{"formula": "TiNbGe2", "sg": "Cmmm, no. 65", "xc": "DFT-PBEsol", "cell length a [angstrom]": 3.607, "b-axis lattice constant [angstrom]": 4.680, "unit-cell edge length c [angstrom]": 7.592, "ρ [g cm⁻³]": 7.413, "average nearest-neighbor distance [angstrom]": 2.600, "smallest interatomic separation [angstrom]": 2.581}
{"formula": "brookite TiO2", "sg": "Pbca", "xc": "DFT-PBE", "cell length a [angstrom]": 5.177, "b-axis lattice constant [angstrom]": 9.264, "unit-cell edge length c [angstrom]": 5.506, "ρ [g cm⁻³]": 4.017, "average nearest-neighbor distance [angstrom]": 1.888, "smallest interatomic separation [angstrom]": 1.866, "observed": "a = 5.145, b = 9.184, c = 5.447 Å (diffraction, on the paper's own axes), density = 4.17 g/cm³ (brookite, theoretical density)"}
{"formula": "HfIrSi2", "sg": "Pmn21, no. 31", "case": "gallium-for-silicon substitution (GaSi) (next to 3 Hf, 4 Ir and 3 Si), substitution level 1/16", "xc": "DFT-PBE", "cell length a [angstrom]": 4.037, "b-axis lattice constant [angstrom]": 5.798, "unit-cell edge length c [angstrom]": 5.282, "mean dopant-site bond length (CN = 10) [angstrom]": 2.701, "volume change per atom [%]": 0.404}
{"formula": "copper diselenide", "sg": "Pa-3, no. 205", "xc": "DFT-PBEsol", "cell length a [angstrom]": 6.055, "observed": "a = 6.123 Å (pyrite, synthesized under high pressure)"}
{"formula": "LiPd7", "sg": "Fm-3m, no. 225", "case": "gallium-for-lithium substitution (GaLi), substitution level 1/4", "xc": "DFT (r2SCAN)", "cell length a [angstrom]": 7.776, "mean dopant-site bond length (CN = 12) [angstrom]": 2.737, "volume change per atom [%]": 0.447}
{"formula": "NbGa3", "sg": "I4/mmm, no. 139", "xc": "DFT-PBE", "cell length a [angstrom]": 3.827, "unit-cell edge length c [angstrom]": 8.799, "ρ [g cm⁻³]": 7.784, "average nearest-neighbor distance [angstrom]": 2.706, "smallest interatomic separation [angstrom]": 2.706, "observed": "a = 3.793, c = 8.705 Å (293 K, diffraction)"}
{"formula": "YVO4", "sg": "I41/amd", "xc": "DFT-PBEsol", "cell length a [angstrom]": 7.108, "unit-cell edge length c [angstrom]": 6.246, "ρ [g cm⁻³]": 4.290, "average nearest-neighbor distance [angstrom]": 1.806, "smallest interatomic separation [angstrom]": 1.710, "observed": "a = 7.118, c = 6.289 Å (zircon type, single crystal), density = 4.21 g/cm³ (zircon)"}
{"formula": "ZnInAlS4", "sg": "R3m", "xc": "DFT-PBE", "cell length a [angstrom]": 3.953, "unit-cell edge length c [angstrom]": 32.48}